Computed values

[GGA-PBEsol] CCrMn2 (space group No. 63): volume = 9 Å³/atom
[r²SCAN] zinc metasilicate (space group No. 62): volume = 8 Å³/atom; vs experimental value: ZnSiO3 (C2/c): volume = 11.05 Å³/atom (diffraction)
[PET-MAD-S 1.6 (machine-learned potential)] Cd2S3Zn (space group No. 186): volume = 23 Å³/atom
[GGA-PBEsol] As2Ca (space group No. 11): volume = 22 Å³/atom
[MACE-MPA-0 (machine-learned potential)] Ir4LiNa3Sn4Ti4 (space group No. 215): volume = 17 Å³/atom
[r2SCAN+D3(BJ)] S4TiZr (space group No. 15): volume = 21 Å³/atom
[HSE06+D3] Hf2S8TiZr (space group No. 6): volume = 22 Å³/atom
[GGA-PBEsol] FeNi5As (space group P4/mmm): volume = 12 Å³/atom
[r²SCAN] FeLaSi2 (space group No. 11): volume = 18 Å³/atom
[GGA-PBEsol] InGa2Sb3 (space group Cmc21): volume = 30 Å³/atom
[GGA-PBEsol] Rb2NaRhCl6 (space group P-3m1): volume = 28 Å³/atom
[PET-MAD-S 1.6+D3(BJ) (machine-learned potential)] Cd3Se5TeZn3 (space group No. 8): volume = 26 Å³/atom